Calculated properties

crystal	space group	case	method	remark	result	measured
NbO2Cl	Pnma	-	r²SCAN+rVV10	without LO-TO splitting	maximum zone-center phonon frequency (no LO-TO splitting) 833 1/cm	-
Zr6RuTe2	P-62m	wavelength: 633, thickness: 10	DFT (r2SCAN)	-	minimum ħω_p over polarizations 2.14 eV; second-highest principal plasma energy divided by the highest 0.40; spectral reflectance at 633 nm 54 %; −ε1/ε2 at 633 nm 0.00; L* 79; a* (redness/greenness) 0.00	-
FeOsAu3Al3	P4mm	-	DFT (r2SCAN)	-	magnetic moment 0.00 μ_B/atom	-
KLiSiF6	P312	-	hybrid DFT (HSE06)	-	computed E_gap 9.85 eV	-
Na2WO4	Fd-3m	-	DFT (r2SCAN)	without LO-TO splitting	maximum zone-center phonon frequency (no LO-TO splitting) 942 1/cm	highest zone-centre phonon = 925 cm⁻¹ (cubic spinel, powder, 300 K, Raman spectroscopy)
MgCd2P2	P-3m1	-	r²SCAN+rVV10	without LO-TO splitting	maximum zone-center phonon frequency (no LO-TO splitting) 254 1/cm	-
Ni(OH)2	Cm	-	harmonic phonons (r²SCAN, with PBEsol+U's Born charges)	-	r2SCAN frequency of the lowest optical mode at Γ (negative values denote imaginary frequencies) 156 1/cm; frequency of the top phonon branch at Γ at the r2SCAN level, ignoring LO-TO splitting 3757 1/cm; lowest r2SCAN phonon frequency at zone-boundary points q = G/2 (negative if imaginary) 61 1/cm; r2SCAN most negative phonon frequency (0 if no imaginary modes) 0 1/cm; phonon cutoff frequency from r2SCAN 3766 1/cm; ⟨ωph⟩ (r2SCAN) 900 1/cm	Ni(OH)2 (P-3m1): highest zone-centre phonon = 3639 cm⁻¹ (powder, 295 K, infrared absorption)
TlY2Te6	I4/mmm	-	r²SCAN+rVV10	-	magnetic moment 0.00 μ_B/atom	-
NaAg3Br4	Pm-3m	-	r²SCAN+rVV10, averaged at 300 K	-	average hole effective mass 0.77 m_0	-
Ca2ZnGa2Si	P-6m2	-	isotropic Eliashberg theory in PBEsol	-	isotropic Eliashberg Tc 0.0 K	-
NaPb2Br5	C2/c	-	DD-r²SCANH with spin-orbit coupling	-	DD-r2SCANH minimum direct gap minus fundamental gap 0.15 eV	-
Li4(OH)2Se	C2/m	-	r²SCAN+D4	-	magnetic moment 0.00 μ_B/atom	-
Pb5Te3I4	P-1	-	hybrid DFT (HSE06)	-	computed E_gap 1.55 eV	-
IrPtCuBe	P4/nmm	-	DFT (r2SCAN)	-	ρ(300 K) for 8 nm × 8 nm wire from r2SCAN 16.6 μΩ cm	-
MoSb2O6	Pc	-	r²SCAN+rVV10	-	atomic volume 13.9 Å³ per atom	MoSb2O6 (P-1): volume = 14.05 Å³/atom (diffraction)
BaS2	C2/c	-	r²SCAN, averaged at 300 K	-	average hole effective mass 2.05 m_0	-
K7AuC58	P2/m	-	DFT (r2SCAN)	-	magnetic moment 0.00 μ_B/atom	-
CaNbO2N	Cc	-	hybrid DFT (HSE06)	-	computed E_gap 2.88 eV	CaNbO2N (alloy, Pnma): band gap = 2.0 eV
Cs2TlH2	R-3m	-	HSE06 with spin-orbit coupling	-	energy gap Eg from HSE06 with spin-orbit interaction 0.89 eV; topological energy gap from the HSE06 hybrid functional 0.89 eV	-
RbTl3I4	Pm-3m	-	r²SCAN+rVV10	-	computed lowest direct bandgap 2.38 eV	-
cotunnite-type SrCl2	Pnma	-	r²SCAN+rVV10	-	ΔEf -2.93 eV per atom	SrCl2 (Fm-3m): formation enthalpy = -828 kJ/mol (standard enthalpy, from Born-Haber cycle data)
NaNbO2	P63/mmc	-	hybrid DFT (HSE06)	-	computed lowest direct bandgap 2.39 eV	-
Cu2SiSe3	Imm2	temperature: 600	a constant relaxation time in r²SCAN with spin-orbit coupling	-	undoped Seebeck coefficient at 600 K -33 μV/K	-
Y3CdO	Pm-3m	-	DFT (r2SCAN)	-	crystallographic density Dx 6.02 g/cm3; energy relative to the most stable decomposition products 1 meV per atom; E_coh 4.71 eV per atom; D(EF) 0.39 per eV per atom	-